{"compound": "Fe2P-type Pd₂Ge", "system": "structure relaxed at the r²SCAN level", "method": "RPA", "cohesive energy [eV per atom]": 4.23}
{"compound": "Ag2Nb(S2)(P2S6)", "space_group": "Pnma", "method": "PBE", "lattice constant a [Å]": 12.518, "lattice constant b [Å]": 26.868, "lattice constant c [Å]": 6.895, "experimental value": "a = 12.219, b = 26.372, c = 6.752 Å (diffraction, on the paper's own axes)"}
{"compound": "hexagonal perovskite Ba₅Nb₄O₁₅", "method": "B3LYP", "lattice constant a [Å]": 5.858, "lattice constant c [Å]": 11.964, "experimental value": "a = 5.788, c = 11.778 Å (5H)"}
{"compound": "dithorium trisulfide (Th₂S₃)", "space_group": "Pnma", "method": "PBE0", "lattice constant a [Å]": 10.807, "lattice constant b [Å]": 3.920, "lattice constant c [Å]": 10.963, "experimental value": "a = 10.99, b = 3.96, c = 10.85 Å (diffraction, on the paper's own axes)"}
{"compound": "HT-lithium cobalt dioxide", "method": "PBE+U", "formation energy [eV/atom]": -1.69, "experimental value": "formation enthalpy -678.1 kJ/mol (powder, 298 K, high-temperature oxide melt drop solution calorimetry)"}
{"compound": "columbite-type nickel(II) niobate", "method": "rVV10", "remark": "in its own antiferromagnetic order", "net magnetic moment [μB/atom]": 0.00}
{"compound": "KY(TeO3)2", "space_group": "Pnma", "method": "r2SCAN0", "lattice constant a [Å]": 13.595, "lattice constant b [Å]": 5.978, "lattice constant c [Å]": 8.564, "experimental value": "a = 13.563, b = 5.991, c = 8.56 Å (298 K, diffraction, on the paper's own axes)"}
{"compound": "LBO (LBO)", "space_group": "Pna2₁", "method": "vdW-DF-cx", "formation energy [eV/atom]": -2.48, "experimental value": "formation enthalpy -1113.7 kcal/mol for Li2B6O10 (polycrystal, 298 K, solution calorimetry)"}
{"compound": "cubic cadmium(II) telluride", "system": "geometry: r2SCAN-rVV10", "method": "evGW0", "computed least direct gap [eV]": 1.89, "experimental value": "band gap 1.44 eV (cubic, direct)"}
{"compound": "platinum manganese (MnPt)", "space_group": "P4/mmm", "method": "BEEF-vdW", "lattice constant a [Å]": 2.852, "lattice constant c [Å]": 3.716, "experimental value": "a = 2.83, c = 3.665 Å (L1_0, primitive tetragonal cell)"}
{"compound": "Fe₄O₅", "space_group": "Cmcm", "method": "LDA", "formation energy [eV/atom]": -1.23}
{"compound": "CsCl-type CsI", "space_group": "Pm-3m", "method": "r2SCAN+rVV10, at 300 K with vibrations", "volume [Å³/atom]": 48.4, "experimental value": "volume 47.62 Å³/atom (diffraction)"}